DFT results

## CoB (Pnma), +3% biaxial strain in the (010) plane
HSEsol results
cell volume per atom: 7.5 Å³/atom
experimental value: unstrained CoB (Pnma): volume 7.86 Å³/atom (diffraction)